First-principles data

[r2SCAN] Cs2RbTlF6 [Fm-3m]: formation energy per atom = -2.7 eV per atom
[r2SCAN] Ag2Zn7Ga2 [C2/m]: unscreened Drude ħω_p = 7.03 eV, minimum unscreened plasma energy over polarizations = 6.33 eV, first (lowest) plasmon energy = 11.75 eV, plasmonic figure of merit −ε′/ε″ at 633 nm = 0.84, solar absorptance of an opaque sample = 22 %, daylight transmission at 10 nm thickness = 14 %
[r2SCAN] K2Zn3S4 [Ibam]: computed minimum direct band gap = 3.27 eV; vs measured: K2Zn3S4 (P2/c): band gap = 3.7 eV (powder, diffuse reflectance)
[r2SCAN] terlinguaite (Hg2OCl): density-of-states mass of conduction electrons = 2.5 m0, N_c at 300 K = 1e+20 cm^-3, splitting between the lowest and second-lowest conduction bands = 0.14 eV, effective mass of a hole (m*_h) = 1.3 m0, effective hole mass for density of states calculations = 2.3 m0, valence-band effective DOS at 300 K = 8.5e+19 cm^-3